Computed values

At the r²SCAN level, Ni6InAs (P4/mmm) shows a bulk elastic modulus of 191 GPa. In the lab, Hf (P63/mmc) shows a bulk modulus of 109 GPa. According to r²SCAN, hcp hafnium has a bulk elastic modulus of 111 GPa. According to r²SCAN, Ca2(O2)F2 (C2/m) has a bulk elastic modulus of 94 GPa. At the r²SCAN level, BiScO3 (R3c) shows a bulk elastic modulus of 84 GPa. According to r²SCAN, Hf4NiGe4 (C2/m) has a bulk elastic modulus of 151 GPa. According to r2SCAN+rVV10, MgHgSn2As4 (I-4) has a bulk elastic modulus of 56 GPa. At the r²SCAN level, Hf6FePb2 (P-62m) shows a bulk elastic modulus of 115 GPa. At the r²SCAN level, Ru2BeSi (Fm-3m) shows a bulk elastic modulus of 269 GPa. According to r²SCAN, Ta8Ru (I4/mmm) has a bulk elastic modulus of 216 GPa. At the r²SCAN level, SrRh6As4 (P-6m2) shows a bulk elastic modulus of 179 GPa. At the r2SCAN+D4 level, Ti2PTe2 (R-3m) shows a bulk elastic modulus of 42 GPa. At the GGA-PBEsol level, La3TeS2 (P-3m1) shows a bulk elastic modulus of 78 GPa. According to r2SCAN+rVV10, Sr8VMn15Sb16 (Cm) has a bulk elastic modulus of 46 GPa. According to r2SCAN+rVV10, Sc4GeSe3 (Pm-3m) has a bulk elastic modulus of 90 GPa. According to r2SCAN+rVV10, Ga3Tc(NO2)4(NO3)16 (I-4) has a bulk elastic modulus of 15 GPa. At the r²SCAN level, Ca3Al2P4 (C2/c) shows a bulk elastic modulus of 62 GPa. According to r²SCAN, Ir7WN16 (P1) has a bulk elastic modulus of 358 GPa. According to r²SCAN, Ba7MgRu16O48 (P31m) has a bulk elastic modulus of 82 GPa. According to r2SCAN+rVV10, LiCa2Cu2 (Cmmm) has a bulk elastic modulus of 29 GPa. According to r²SCAN, Hg8Cd7TcTe8S8 (P1) has a bulk elastic modulus of 47 GPa. According to r2SCAN+rVV10, lead fluoroiodide (P4/nmm) has a bulk elastic modulus of 27 GPa. At the r²SCAN level, CsCl-type DyCd shows a bulk elastic modulus of 63 GPa. At the r²SCAN level, Gd8Nb7O28(PO4) (C2) shows a bulk elastic modulus of 143 GPa. According to r²SCAN, Zr2GeN (P63/mmc) has a bulk elastic modulus of 166 GPa.